DFT results

Within revPBE, B2 MnNi is found to have a volume per atom of 12.8 A^3/atom. Experimentally, it has a volume of 13.23 Å³/atom (diffraction).

Within DFT (r2SCAN), GaMn3Li2O8 (space group R-3m) (at 4 GPa) is found to have a magnetic moment per atom of 0.57 μB per atom.

Sn2AuCu2Ag (space group I4mm) (at 4.5 GPa) was studied in PET-OMat-S (machine-learned potential), where its volume per atom equals 17.8 A^3/atom.

GeSi4C (space group Imm2) was studied in r2SCAN+D3(BJ), where its N(E) within ~0.2 eV of E_F equals 0.046 states/eV per atom.

Within DFT-PBEsol, Tl (space group P63/mmc) (-0.5% biaxial strain in the (0001) plane) (remark: doubtful: the k-mesh, or the interpolation on it, may be too coarse; without LO-TO splitting) is found to have an ω_max(Γ) of 88 1/cm.

Within rigid-ion Morse (force field), ilmenite-type ZnSiO3 (space group R-3) is found to have a bulk modulus B of 199 GPa. Experiment gives ZnSiO3 (R-3) a bulk modulus of 216 GPa (powder, static compression to 12 GPa).

Within DFT-PBE, Hf2LaNaO6 (space group P4/mmm) (at 3 GPa) is found to have a volume per atom of 13.6 A^3/atom.

Ga2Zn3O6 (space group R3m) (+3% shear strain between [11-20] and [1-100]) was studied in DFT (LDA), where its hole effective mass (harmonic mean over directions) equals 0.871 m0.

BeLiAs (space group P4/nmm) (-1% uniaxial strain along [100]) was studied in GLLB-SC, where its m_e* equals 0.32 m0.

VLi3Te3S (space group R3m) was studied in DFT-PBE (remark: without LO-TO splitting), where its ω_max(Γ) equals 472 1/cm.

Within GW (G0W0@PBE), Sr2H2ClBr (space group P4mm) is found to have a calculated direct gap E_g,dir of 5.901 eV.

SnPbSr6O2 (space group P4/mmm) (+2% uniaxial strain along [100], other dimensions held) was studied in MACE-MPA-0+D3(BJ) (machine-learned potential), where its E_strain equals 2.943 meV per atom and its uniaxial normal stress (compression negative) equals 1.715 GPa.